Computed values

Compound	Space group	Case	Method	Remark	Result	measured
MgCu$_{2}$TiS$_{4}$	No. 82	-	r2SCAN	-	formation energy -1.1 eV per atom	-
V$_{3}$Cr$_{2}$C$_{2}$N$_{3}$	No. 160	-	LDA (VWN)	-	net magnetic moment 0.4 μB per atom	-
Sc6Fe3Zn3BC2	C2/m	-	N12	doubtful: it includes the strain energy of another functional's geometry	formation energy -0.3 eV per atom	-
Ga2AlAs3	I-4m2	-	LDA	-	lowest optical phonon at the zone centre (negative if imaginary) 73.36 cm⁻¹	-
As$_{2}$S$_{3}$	No. 11	-	PBEsol+D3(BJ)	-	mean electron effective mass 0.15 electron masses	-
Al$_{3}$B$_{2}$P$_{3}$As$_{2}$	No. 160	-	PET-MAD-S 1.6 (machine-learned potential)	-	bulk modulus 95 GPa	-
Au$_{2}$Nb$_{2}$SeS$_{5}$	No. 8	-	r2SCAN	-	density of states within about 0.2 eV of the Fermi level 0.036 states/eV per atom	-
CO$_{2}$	No. 182	-	PBEsol	-	volume 9 Å³ per atom	CO2 (Pa-3): volume 14.82 Å³/atom (150 K, diffraction)
H$_{6}$InGaN$_{2}$F$_{6}$	No. 8	-2% biaxial strain in the (001) plane	r2SCAN	-	mean electron effective mass 0.55 electron masses	-
CClN	No. 107	-	HSE06+D3	-	lattice constant a 5.118 Å; lattice constant c 5.654 Å; density 1.378 g/cm³; mean distance to the nearest neighbour 1.306 Å	-
ordered In$_{0.25}$Al$_{0.75}$P	No. 38	-	MACE-MPA-0 (machine-learned potential)	-	volume 22 Å³ per atom	-
Al$_{4}$PAsSb$_{2}$	No. 121	-	r2SCAN	-	formation energy -0.4 eV per atom	-
Pt$_{2}$NiCu$_{3}$	No. 12	-	r2SCAN	-	lattice constant a 8.595 Å; lattice constant b 2.676 Å; lattice constant c 7.264 Å; density 13.92 g/cm³; mean distance to the nearest neighbour 2.548 Å; β of the conventional cell 114.1 °	-
ordered ZrSe$_{0.75}$Te$_{1.25}$	No. 8	-	rev-vdW-DF2	-	formation energy -0.9 eV per atom	-
V$_{3}$Mo$_{2}$	No. 166	-1.5% uniaxial strain along [11-20]	PET-OMat-S (machine-learned potential)	-	volume 14 Å³ per atom	-
RbLiCuAs	P21/m	+3% biaxial strain in the (001) plane, other dimensions held	GW (G0W0@HSE06)	-	computed band gap 1.4 eV	-
La2Se2HF	P-6m2	-	TASK	-	hole mass (harmonic mean over directions) 1.064 m_e	-
IrPt$_{5}$Cu$_{4}$	No. 123	-	r2SCAN	-	bulk modulus 231 GPa	-
InGa2Sc3N6	Amm2	+1% biaxial strain in the (001) plane	r2SCAN	-	mean electron effective mass 0.12 electron masses	-
Lu2MoO6	I-42m	-	PBEsol	-	lowest optical phonon at the zone centre (negative if imaginary) 71.87 cm⁻¹	-
BaIrRhO6	P-31c	-	MACE-MPA-0 (machine-learned potential)	-	transverse speed of sound in a polycrystal 2.114 km/s; elastic Debye temperature 282.0 K	-
MgSnSi2O7	C2	on the lattice of MgTiSi2O7	r2SCAN	-	median energy of the optical transitions 12.79 eV	-
Ti$_{3}$V$_{3}$MoCo	No. 148	-	PBEsol	without LO-TO splitting	highest zone-center phonon frequency 335 cm⁻¹	-
LiH$_{2}$OCl	No. 51	-	PBEsol	-	formation energy -1.4 eV per atom	LiH2OCl (tetragonal): formation enthalpy -712.3 kJ/mol (298 K)
USnS	No. 129	-	MACE-MPA-0 (machine-learned potential)	-	elastic constant C44 48.13 GPa; Poisson's ratio (Hill average) 0.203; longitudinal speed of sound in a polycrystal 3.867 km/s; transverse speed of sound in a polycrystal 2.360 km/s; elastic Debye temperature 273.9 K	-
La$_{3}$Si$_{2}$C$_{2}$	No. 139	-	PBEsol	-	volume 21 Å³ per atom	-
ordered Cd$_{0.2}$Zn$_{0.8}$O	No. 139	-	LDA	doubtful: it includes the strain energy of another functional's geometry	formation energy -1.6 eV per atom	-
Y2Zn17	R-3m	+2.4% biaxial strain in the (0001) plane, other dimensions held	r2SCAN	-	density of states within about 0.4 eV of the Fermi level 0.237 states/eV per atom; energy relative to the unstrained cell 11.65 meV/atom; mean in-plane stress, positive in tension 4.988 GPa	-
Ba$_{2}$SrCaSe$_{3}$S	No. 12	C2/m order with 50% unlike pairs	TPSSh	doubtful: it includes the strain energy of another functional's geometry	energy relative to the Pm order 8.809 meV/atom	-
Fr$_{2}$TiH$_{6}$	No. 164	on the lattice of Fr2HfH6	PET-MAD-S 1.6+D3(BJ) (machine-learned potential)	-	bulk modulus 6 GPa	-
NiCuGaAl	F-43m	-	PET-OMat-S (machine-learned potential)	-	volume 13 Å³ per atom	-
Fe$_{4}$PtNi	No. 191	+1% biaxial strain in the (0001) plane	PBEsol	-	density of states within about 0.2 eV of the Fermi level 1.282 states/eV per atom; spin polarisation near the Fermi level 32.27 %; largest spin moment on one atom 1.920 μB; orbital moment of the most magnetic element 0.050 μB; energy relative to the unstrained cell 3.233 meV/atom; mean in-plane stress, positive in tension 4.645 GPa	-